Calculated properties

| compound | space group | case | method | remark | result | measured |
|---|---|---|---|---|---|---|
| monoclinic Pt₂SSeTe₂ | Pm, monoclinic | As dopant on a S site (AsS), 12.5% As | DFT (PBE) | - | electronic DOS in a window of about ±0.4 eV centered on the Fermi energy 0.290 states/eV per atom | - |
| rhombohedral AgSnSe₂ (silver tin diselenide) | R3̄m, rhombohedral | - | DFT (PBE) | - | a-axis lattice constant 4.070 Å; c 19.74 Å | - |
| tetragonal C₃Hf₂Ti | I4/mmm, tetragonal | (110) face, 9.1 Å film | rev-vdW-DF2 | doubtful: it includes the strain energy of another functional's geometry | specific surface energy 2.0 J/m² | - |
| beta-sodium disulfide | P6₃/mmc, hexagonal | - | DFT (PBE) | doubtful: it includes the strain energy of another functional's geometry | E_f -0.9 eV per atom | formation enthalpy -1.03 eV/atom (powder, 298.15 K, experimental value quoted from the National Bureau of Standards tables) |
| orthorhombic NiGe | Pnma | (100) surface, 8.1 Å film | SevenNet-0 (machine-learned potential) | - | specific surface energy 1.4 J/m² | - |
| Mg2SiGeO6 | R3 | - | DFT-LDA | - | G_VRH 119.8 GPa; VRH-averaged elastic modulus E 300.5 GPa; maximum phonon frequency at Γ (simulation cell) 748.0 1/cm; ΔE_mix vs. R3̄ MgSiO₃ and R3̄ MgGeO₃ 5.419 meV atom⁻¹; Poisson's ratio (Voigt–Reuss–Hill average) 0.254; speed of sound (longitudinal, polycrystalline) 8.988 km/s | - |
| monoclinic Ge₄Si₄TaW₃ | Cm, monoclinic | - | MACE-MPA-0 (machine-learned potential) | - | E_f -0.2 eV per atom | - |
| monoclinic GeO₆Si₂ | C2, monoclinic | - | DFT (PBEsol) | - | a-axis lattice constant 8.657 Å; b-axis length 4.921 Å; c 5.505 Å; lattice parameter β (conventional cell) 90.64 ° | - |
| tetragonal Ba₂OPbSr | P4/mmm, tetragonal | under +3.6% of biaxial strain in the (001) plane | DFT (PBE) | - | a-axis lattice constant 5.704 Å; c 5.156 Å | - |
| β-iron tetraphosphide | C2/c, monoclinic | (001) face, 8.2 Å film | DFT (PBEsol) | doubtful | theoretical band gap Eg 0.0 eV | bulk FeP4 (monoclinic, P21/c): band gap 0.32 eV (300 K, thermal gap, twice the resistivity activation energy, resistivity vs temperature) |
| tetragonal Lu₂MgS₄ | I4₁/amd, tetragonal | Cd dopant on a Mg site (CdMg), 1 in 4 | DFT (PBEsol) | - | ΔE_sub 1.6 eV | - |
| trigonal Al₂C₂NbTi₃ | P3m1, trigonal | neutral interstitial Nb (Nbᵢ), 32-atom cell, from the pure elements | DFT (PBE) | - | ΔEf 3.8 eV | - |
| kyawthuite (bismuth antimonate) | - | neutral Bi antisite on the Sb site (BiSb), 36-atom cell | DFT (PBEsol) | - | theoretical maximum bandgap in the neighbourhood of the Fermi energy 2.055 eV; theoretical highest occupied to lowest unoccupied eigenvalue gap 2.055 eV | - |
| orthorhombic B₂CoFe | Pmn2₁, orthorhombic | (100) face, 7.5 Å film | DFT (PBEsol) | - | average nearest-neighbor distance ⟨dNN⟩ 1.925 Å; slab thickness between the outermost nuclei 5.903 Å; minimum interatomic distance 1.789 Å | - |
| hexagonal Nb₄Se₈V | P6₃/mmc, hexagonal | P dopant on a Se site (P(Se)) (3-fold site), 1 in 16 | DFT (PBEsol) | - | electronic DOS in a window of about ±0.4 eV centered on the Fermi energy 0.438 states/eV per atom; spin polarization P close to the Fermi level 26.82 %; total spin moment ms of the cell 3.302 Bohr magnetons; maximum atom-resolved spin moment 1.519 Bohr magnetons | - |
| hedenbergite (CaFeO₆Si₂) | - | N dopant on an O site (NO) (site 1 of 3), 8.33% N | HSEsol | - | theoretical highest occupied to lowest unoccupied eigenvalue gap 1.845 eV; total spin moment ms of the cell 9 Bohr magnetons; maximum atom-resolved spin moment 3.960 Bohr magnetons | - |
| NiSe | P4/nmm | sheet, 1 layer | PBE+D3(BJ) | doubtful | average nearest-neighbor distance ⟨dNN⟩ 2.332 Å; distance between the outermost atomic planes 2.695 Å; a-axis lattice constant 3.807 Å | - |
| ZrPI | P3m1 | sheet, 2 layers | HSE06 hybrid DFT | - | theoretical band gap Eg 1.0 eV | - |
| cubic AgCo₃ | Pm3̄m, cubic | - | MACE-MPA-0 (machine-learned potential) | - | G_VRH 73.41 GPa; VRH-averaged elastic modulus E 192.2 GPa; maximum phonon frequency at Γ (simulation cell) 222.2 1/cm; Poisson's ratio (Voigt–Reuss–Hill average) 0.309; speed of sound (longitudinal, polycrystalline) 5.325 km/s; transverse wave speed cT in a polycrystalline solid 2.801 km/s | - |
| monoclinic ordered In₀.₄Al₀.₆Sb | Cm, monoclinic | neutral In-site vacancy (VIn) (site 1 of 2), 30-atom cell, from the pure elements | PBE+D3(BJ) | doubtful: it includes the strain energy of another functional's geometry | ΔEf 2.1 eV | - |
| trigonal ordered CdS₀.₇₅Se₀.₂₅ | P3m1, trigonal | (112̄0) face, 10.6 Å film | HSE06@PBE | - | valence band maximum below the vacuum level 6.5 eV | - |
| monoclinic CdHg₃SSeTe₂ | Cm, monoclinic | - | DFT (PBEsol) | doubtful: it includes the strain energy of another functional's geometry | ΔE_mix vs. Cmm2 CdHg₃Se₂Te₂ and Cmm2 CdHg₃S₂Te₂ 0.715 meV atom⁻¹ | - |
| Ge2SiN4 | R3m | Ga substituting for Si (6-fold site), 1 in 4 | DFT (PBEsol) | - | ΔE_sub 3.5 eV | - |
| rutile cobalt fluoride | - | (100) face, 11.5 Å film | DFT (PBEsol) | - | CBM depth below vacuum 5.8 eV | - |